r2SCAN+D3(BJ) predicts that ZrSeS (P$\bar{3}$m1) has a formation energy of -1.52 eV per atom.
BLYP predicts that SrBi2O6 (P-31m) has a lowest optical phonon at the zone centre (negative if imaginary) of 69.49 cm⁻¹.
DFT-PBEsol predicts that tetragonal ZrO$_2$ ([001] axis strained uniaxially by +1.5%) has a volume of 11.2 Å³ per atom. In experiments on unstrained ZrO2 (P42/nmc), the volume is 11.16 Å³/atom (diffraction).
DFT-PBEsol gives BiCl$_3$ (Pm$\bar{3}$m) (biaxially strained by +2% in the (001) plane) a computed smallest direct gap of 1.106 eV.